{"formula": "CrAl3", "sg": "Pmmn", "xc": "DFT-HSE06", "calculated energy band gap [eV]": 0.00}
{"formula": "CrGeIn2Se6", "sg": "C2/c, no. 15", "xc": "DFT-HSE06", "calculated energy band gap [eV]": 0.47}
{"formula": "Cl8Fr2Mn3", "sg": "C2/m, no. 12", "xc": "DFT-HSE06", "calculated energy band gap [eV]": 4.57}
{"formula": "Ba3KNpS6", "sg": "R-3c, no. 167", "xc": "r2SCAN+rVV10", "calculated energy band gap [eV]": 0.84}
{"formula": "AsNiS", "sg": "Pmn21, no. 31", "xc": "DFT-HSE06", "calculated energy band gap [eV]": 0.00}
{"formula": "AgF6Ir", "sg": "I-4m2, no. 119", "xc": "DFT-HSE06", "calculated energy band gap [eV]": 2.00}
{"formula": "FePd2V", "sg": "P4/mmm, no. 123", "xc": "DFT-r2SCAN", "calculated energy band gap [eV]": 0.00}
{"formula": "CoO5Zn4", "sg": "P3m1, no. 156", "xc": "DFT-HSE06", "calculated energy band gap [eV]": 1.88, "observed": "Zn0.8Co0.2O (alloy, wurtzite, P63mc): band gap = 3.17 eV (nanostructure, UV-Vis absorption)"}
{"formula": "Cl2Cu2FeO", "sg": "Cmc21, no. 36", "xc": "r2SCAN+U", "calculated energy band gap [eV]": 1.20}
{"formula": "C11H13ON4Cl", "sg": "P1, no. 1", "xc": "DFT-HSE06", "calculated energy band gap [eV]": 4.13}
{"formula": "MgNiFe4O8", "sg": "C2/m", "xc": "r2SCAN+U", "calculated energy band gap [eV]": 1.63, "observed": "MgNiFe4O8 (alloy, Fd-3m): band gap = 1.92 eV (nanostructure, UV-visible spectroscopy)"}
{"formula": "Ag3BS3", "sg": "C2/c", "xc": "DFT-HSE06", "calculated energy band gap [eV]": 2.11}
{"formula": "Rb3AgS2", "sg": "Ibam", "xc": "r2SCAN+rVV10", "calculated energy band gap [eV]": 2.17}
{"formula": "Co2LaSi2Sr", "sg": "P4mm, no. 99", "xc": "DFT-r2SCAN", "calculated energy band gap [eV]": 0.00}
{"formula": "C10H13CuN3O6", "sg": "P-1, no. 2", "xc": "DFT-HSE06", "calculated energy band gap [eV]": 3.59}
{"formula": "Ba2CaOsN4", "sg": "Pmmn", "xc": "DFT-r2SCAN", "calculated energy band gap [eV]": 0.33}
{"formula": "AuCu", "sg": "Pmma, no. 51", "xc": "DFT-HSE06", "calculated energy band gap [eV]": 0.00}
{"formula": "F8Ge2V", "sg": "P-1, no. 2", "xc": "DFT-HSE06", "calculated energy band gap [eV]": 2.59}
{"formula": "Y2CuInS4", "sg": "Cmcm", "xc": "DFT-r2SCAN", "calculated energy band gap [eV]": 0.84}
{"formula": "C5H5O4Cl", "sg": "P-1", "xc": "DFT-HSE06", "calculated energy band gap [eV]": 4.69}
{"formula": "NiPt2", "sg": "Cmcm", "xc": "DFT-r2SCAN", "calculated energy band gap [eV]": 0.00}
{"formula": "FKNb2O6Sr", "sg": "Immm, no. 71", "xc": "DFT-r2SCAN", "calculated energy band gap [eV]": 2.41}
{"formula": "Cl3HMn", "sg": "P-1, no. 2", "xc": "DFT-HSE06", "calculated energy band gap [eV]": 4.72}
{"formula": "MnNa2Se4U", "sg": "P2/m, no. 10", "xc": "DFT-HSE06", "calculated energy band gap [eV]": 2.01}